{"formula": "spinel cadmium thioaluminate", "xc": "DFT-r2SCAN", "shear modulus [GPa]": 36, "Young modulus [GPa]": 96}
{"formula": "HfTaP2", "sg": "P63/mmc", "case": "(11-28) surface", "xc": "DFT-r2SCAN", "specific surface energy [J/m²]": 1.04}
{"formula": "ScMg2Ti4C2", "sg": "R-3m", "xc": "DFT-r2SCAN", "remark": "the magnetic order is undecided", "magnetization M [μB/atom]": 0.00}
{"formula": "CmO2", "sg": "Fm-3m", "xc": "DFT-r2SCAN", "shear modulus [GPa]": 51, "Young modulus [GPa]": 139}
{"formula": "MgMnPt₂O₆", "sg": "R3", "xc": "r2SCAN+U", "shear modulus [GPa]": 62, "Young modulus [GPa]": 167}
{"formula": "Ti2Sn6Ge2O5", "sg": "P21", "case": "gap: HSE06, wavelength: 365, period: 100, width: 30, height: 150", "xc": "r2SCAN, with independent particles", "film refractive index at 365 nm": 3.21, "k_film(365 nm)": 2.41}
{"formula": "Ag2Cr3Hf4Si3O24", "sg": "C2", "xc": "DFT-r2SCAN", "remark": "without LO-TO splitting", "highest-frequency Γ mode without LO–TO splitting [1/cm]": 1081}
{"formula": "KLi₁₁B₂P₂(PO₄)₄", "sg": "Imm2", "xc": "r2SCAN+rVV10", "mean atomic volume [Å³/atom]": 11.8}
{"formula": "In₂PN(211) slab", "sg": "I4̄2d", "xc": "DFT-r2SCAN", "specific surface energy [J/m²]": 1.10}
{"formula": "C40 tantalum disilicide(202̄1) slab", "sg": "P6₂22", "observed": "TaSi2 (P6222): work function 4.71 eV (298 K)", "xc": "r2SCAN+rVV10", "work function [eV]": 4.49}
{"formula": "B-type Sc2O3", "sg": "C2/m", "observed": "Sc2O3 (Ia-3): volume 11.92 Å³/atom (diffraction)", "xc": "DFT-r2SCAN", "mean atomic volume [Å³/atom]": 11.1}
{"formula": "SrLu₃AlSiO₉", "sg": "P2₁/c", "case": "temperature: 300, mass of: Sr, mass: 40.0", "xc": "Boltzmann equation in r2SCAN, with Sr's mass set to 40", "coherence fraction κ_C/(κ_P + κ_C) at room temperature from r2SCAN BTE calculations with one element's mass modified [%]": 28.00, "four-phonon contribution to the total scattering rate of heat-carrying phonons at room temperature with one element's mass modified (BTE, r2SCAN) [%]": 11.0, "Λ_50 at room temperature (phonon BTE, r2SCAN, mass of one element changed) [nm]": 34.4, "κ_ph,a (300 K, r2SCAN BTE, modified mass for one atomic species) [W/mK]": 1.81, "r2SCAN lattice thermal conductivity κ_lat in the b direction at room temperature from the Boltzmann transport equation with one element's mass altered [W/mK]": 1.86, "lattice thermal conductivity along the c axis at room temperature (BTE, r2SCAN, one element's mass modified) [W/mK]": 1.48}
{"formula": "Tl3BSe3", "sg": "P63/m", "case": "(13-40) surface", "xc": "DFT-r2SCAN", "specific surface energy [J/m²]": 0.03}
{"formula": "Mg2ZnN2", "sg": "I4/mmm", "xc": "r2SCANh", "remark": "without LO-TO splitting", "highest-frequency Γ mode without LO–TO splitting [1/cm]": 751}
{"formula": "Cu2Ta4O11", "sg": "P1", "xc": "r2SCAN+U", "bulk modulus K [GPa]": 195}
{"formula": "PbSeO3", "sg": "P21/m", "observed": "density 7 g/cm³ (monoclinic, 298 K)", "xc": "r2SCAN+rVV10", "density [g/cm3]": 7.14, "E_compound − E_competing phases [meV/atom]": -63, "atomisation energy per atom [eV atom⁻¹]": 4.03}
{"formula": "Co20Ga3B6", "sg": "Fm-3m", "xc": "DFT-r2SCAN", "magnetization M [μB/atom]": 0.81}
{"formula": "Mg₂PdSb", "sg": "F4̄3m", "xc": "DFT-r2SCAN", "transport spin polarization (negative if minority spins dominate) [%]": 0.00, "lowest Drude plasma frequency in any crystal direction [eV]": 5.54, "max. eigenvalue of the ω_p tensor [eV]": 5.54, "ρλ product [10⁻¹⁶ Ω m²]": 10.5, "resistivity times electron mean free path along the axis where the product is smallest [10⁻¹⁶ Ω m²]": 10.5, "ρ_0λ along the worst transport axis [10⁻¹⁶ Ω m²]": 10.5}
{"formula": "Tl₄Zr₃Te₈", "sg": "P4₁32", "case": "temperature: 300", "xc": "r2SCAN+rVV10", "maximum directional lattice thermal conductivity at room temperature from the Boltzmann transport equation with r2SCAN [W/mK]": 0.42, "Tr(κ_L)/3 of the isotopically pure material at room temperature (BTE, r2SCAN functional) [W/mK]": 0.42, "τ_4ph⁻¹/τ_tot⁻¹ for heat-carrying modes (r2SCAN-BTE, T = 300 K) [%]": 17.4, "Λ_50 at room temperature (phonon BTE, r2SCAN) [nm]": 16.6, "a-axis lattice thermal conductivity at room temperature (r2SCAN, phonon BTE) [W/mK]": 0.42, "lattice thermal cond. κ_latt ∥ b (T = 300 K, r2SCAN, Boltzmann eq.) [W/mK]": 0.42}
{"formula": "Na4Ag3Al10Si4", "sg": "Cmmm", "xc": "DFT-r2SCAN", "density [g/cm3]": 3.31, "E_compound − E_competing phases [meV/atom]": 63, "atomisation energy per atom [eV atom⁻¹]": 3.25, "N(E_F) [per eV per atom]": 0.27}
{"formula": "Cs₂CdGeI₆", "sg": "Fm3̄m", "xc": "DFT-r2SCAN", "formation enthalpy [eV atom⁻¹]": -1.02}
{"formula": "MgZn₂O₃", "sg": "R3m", "xc": "DFT-r2SCAN", "bulk modulus K [GPa]": 141}
{"formula": "YSiBrF₄", "sg": "P2₁/m", "xc": "G0W0 from r2SCAN", "theoretical difference between the direct and fundamental G0W0 band gaps without excitonic effects [eV]": 0.00}
{"formula": "ordered W₀.₅Mo₀.₅S₂", "sg": "P6̄m2", "case": "temperature: 300", "xc": "r2SCAN+rVV10", "maximum directional lattice thermal conductivity at room temperature from the Boltzmann transport equation with r2SCAN [W/mK]": 138.96, "Tr(κ_L)/3 of the isotopically pure material at room temperature (BTE, r2SCAN functional) [W/mK]": 115.92, "τ_4ph⁻¹/τ_tot⁻¹ for heat-carrying modes (r2SCAN-BTE, T = 300 K) [%]": 4.0, "Λ_50 at room temperature (phonon BTE, r2SCAN) [nm]": 260.8, "a-axis lattice thermal conductivity at room temperature (r2SCAN, phonon BTE) [W/mK]": 138.96, "lattice thermal cond. κ_latt ∥ b (T = 300 K, r2SCAN, Boltzmann eq.) [W/mK]": 138.96}